DFT results

We ran PBEsol on the (101) surface of BaLa2O2 (I4/mmm) (12.2 Å film) and found that its surface energy is 0.56 J/m².
When Ag<sub>2</sub>CaMg<sub>4</sub>Sr (Pmm2, #25) is calculated with r2SCAN, the energy of formation is -0.15 eV per atom.
We ran PBEsol on the neutral F self-interstitial (F<sub>i</sub>) in F<sub>3</sub>Lu (Pm-3m, #221) (32-atom host supercell, Lu-rich regime) and found that its defect formation energy is 5.85 eV.
When CeAgAs2 (P4/nmm) is calculated with LDA, the density of states within about 0.2 eV of the Fermi level is 2.075 states/eV per atom, the spin polarisation near the Fermi level is 45.09 % and the largest spin moment on one atom is 0.238 μB. In experiments on CeAgAs2 (orthorhombic HfCuSi2 derivative, Pbcm), the ordered moment is 1 μB (powder, for Ce, neutron diffraction).
When MoO<sub>5</sub>Zr (C2/c, #15) is calculated with LDA, the computed widest gap near the Fermi level is 2.153 eV and the computed gap between filled and empty levels is 2.153 eV.
We ran BEEF-vdW on a (110)-oriented surface of FeGa<sub>4</sub>Rh<sub>5</sub> (P4/mmm, #123) (6.3 Å thick film) and found that its work function is 4.95 eV.
We ran HSE03 on a (010)-oriented surface of Al<sub>2</sub>GaRu<sub>3</sub> (Cmmm, #65) (6.3 Å thick film) and found that its density of states within about 0.2 eV of the Fermi level is 0.599 states/eV per atom.
We ran r2SCAN on Pd substituting for Cu (next to 3 Ag and 9 Cu) in CoAg2Cu (P3m1) (16.7% Pd) and found that its density of states within about 0.4 eV of the Fermi level is 0.496 states/eV per atom, its spin polarisation near the Fermi level is -44.87 %, its net spin moment of the cell is 11.43 μB and its largest spin moment on one atom is 2.058 μB.